Computed values

revPBE+D3(BJ) run on orthorhombic SrSnO3 in Pnma finished: directional harmonic mean hole mass ⟨1/mh*⟩⁻¹ = 2.172 mₑ
PBEsol run on LaYO3 in P3m1, +1.5% uniaxial strain along [0001], other dimensions held (remark: doubtful) finished: directional harmonic mean hole mass ⟨1/mh*⟩⁻¹ = 1.121 mₑ
r2SCAN+D3(BJ)-ATM run on hexagonal La₂O₃, +2% axial strain in the [1-100] direction (remark: doubtful) finished: directional harmonic mean hole mass ⟨1/mh*⟩⁻¹ = 1.465 mₑ
rev-vdW-DF2 run on GaB₃N₃P in Pmm2, #25, at 4 gigapascals finished: directional harmonic mean hole mass ⟨1/mh*⟩⁻¹ = 0.607 mₑ
PBE+D3 run on In₂AlGaO₆ in R3, #146 finished: directional harmonic mean hole mass ⟨1/mh*⟩⁻¹ = 1.736 mₑ
PBE run on LiCuCl₂ in R-3m, #166, at 3 gigapascals finished: directional harmonic mean hole mass ⟨1/mh*⟩⁻¹ = 1.758 mₑ
LDA run on Sn₂Ge₂SSe₃ in Pm, #6, under +5.4% shear between [010] and [001] finished: directional harmonic mean hole mass ⟨1/mh*⟩⁻¹ = 0.356 mₑ, E(ε) − E(0) = 3.515 meV per atom, shearing stress (τ) = 0.898 GPa
PBE run on Sc₄InN₅ in R-3m, #166 finished: directional harmonic mean hole mass ⟨1/mh*⟩⁻¹ = 0.398 mₑ
PBE+D3(BJ)+SOC run on NaCl-type KBr finished: directional harmonic mean hole mass ⟨1/mh*⟩⁻¹ = 1.376 mₑ
revPBE run on Hf2N2S in P63/mmc, -4.5% biaxial strain in the (0001) plane finished: directional harmonic mean hole mass ⟨1/mh*⟩⁻¹ = 0.414 mₑ, E(ε) − E(0) = 71.83 meV per atom, half-trace of the in-plane stress tensor (compression negative) = -18.65 GPa
r2SCAN run on rock-salt BaS in Fm-3m, #225 finished: directional harmonic mean hole mass ⟨1/mh*⟩⁻¹ = 0.629 mₑ, melting point = 2335 K [experimental value: melting point = 2508 K]
PBEsol run on Li₄PbSe₂I₂ in P4/mmm, #123 finished: directional harmonic mean hole mass ⟨1/mh*⟩⁻¹ = 0.824 mₑ, Voigt–Reuss–Hill shear modulus = 11.14 GPa, E_Hill = 29.21 GPa, elastic stiffness coefficient c11 = 42.72 GPa, elastic stiffness coefficient c12 = 22.20 GPa